First-principles data

Pt4TeSe3 (space group Cm, monoclinic)
functional: vdW-DF3-opt2
calculated band gap: 0.0 eV

MgCd (space group Pm-3m, cubic)
functional: r2SCAN
calculated band gap: 0.0 eV

Na2HgGeS4 (space group Pmn21, orthorhombic)
functional: r2SCAN
calculated band gap: 1.8 eV

Tc2GaAlSi2 (space group P4mm, tetragonal)
functional: r2SCAN
calculated band gap: 0.7 eV

HgAs2 (space group P63/mmc, hexagonal)
functional: HSE06
calculated band gap: 0.0 eV

I-copper tungsten selenide
functional: r²SCAN+rVV10
calculated band gap: 1.4 eV

ZnBeTe2 (space group I-42d, tetragonal)
functional: HSE06
calculated band gap: 2.8 eV

Sn4As2Te (space group R-3m, rhombohedral)
functional: r2SCAN
calculated band gap: 0.0 eV

Pt2Cu3 (space group I4/mmm, tetragonal)
functional: r2SCAN
calculated band gap: 0.0 eV

Cd2GeSiAs2P2 (space group P1, triclinic)
functional: HSE06
calculated band gap: 1.6 eV

Cu3Mg2SbO6 (space group R-3c, rhombohedral)
functional: HSE06
calculated band gap: 2.5 eV

LaPtSb (space group F-43m, cubic)
functional: r2SCAN
calculated band gap: 0.3 eV

KNbWO6 (space group F-43m)
functional: r²SCAN+U
calculated band gap: 1.6 eV

BaCaLa2O2F6 (space group P4mm, tetragonal)
functional: HSE06
calculated band gap: 5.7 eV

scandium monoantimonide (space group F-43m, cubic)
functional: HSE06 with spin-orbit coupling
calculated band gap: 2.0 eV

Ba2TiSi2O8 (space group P4bm, tetragonal)
functional: HSE06
calculated band gap: 5.8 eV

Ba3Bi4O12 (space group Pmm2, orthorhombic)
functional: r2SCAN
calculated band gap: 0.0 eV

Cs4Cu2BiP (space group Amm2)
functional: HSE06
calculated band gap: 1.6 eV

LiScS2 (space group P63mc, hexagonal)
functional: GW (G0W0@r²SCAN)
calculated band gap: 3.6 eV

tungstia (space group P6cc, hexagonal)
functional: HSE06
calculated band gap: 3.1 eV
observed: WO3 (P21/c): band gap = 2.8 eV (approximate)

MgTeO4 (space group Cmmm, orthorhombic)
functional: HSE06
calculated band gap: 2.9 eV

ScCoAlB6 (space group Pmma)
functional: r2SCAN
calculated band gap: 0.0 eV

Ca2OBr2 (space group P21/m, monoclinic)
functional: G0W0 with spin-orbit coupling
calculated band gap: 6.2 eV

yttrium oxide fluoride (space group P-4, tetragonal)
functional: HSE06
calculated band gap: 6.6 eV
observed: YOF (R-3m): band gap = 7.2 eV (powder)

zinc-blende GaN (space group F-43m), start: r²SCAN
functional: GW (G0W0@r²SCAN)
calculated band gap: 3.3 eV
observed: band gap = 3.3 eV (zincblende, 0 K, direct)

Ba2Fe2SiO7 (space group Cmm2, orthorhombic)
functional: r²SCAN+U
calculated band gap: 2.8 eV

LiMg2RuH7 (space group P63/mmc, hexagonal)
functional: r²SCAN+rVV10
calculated band gap: 3.5 eV

HgGaAlSiAs4 (space group I-4, tetragonal)
functional: HSE06
calculated band gap: 1.5 eV

SrSb4Te6I2 (space group C2221)
functional: HSE06
calculated band gap: 1.1 eV

triiron silicide (space group Pm-3n, cubic)
functional: revTPSS
calculated band gap: 0.0 eV
observed: Fe3Si (Fm-3m): band gap = 0 eV (metallic, no gap)

CdZnSb3As (space group P41, tetragonal)
functional: r²SCANh
calculated band gap: 1.2 eV

Ba3Sc2Ir2O12 (space group Pn-3m)
functional: HSE06
calculated band gap: 1.2 eV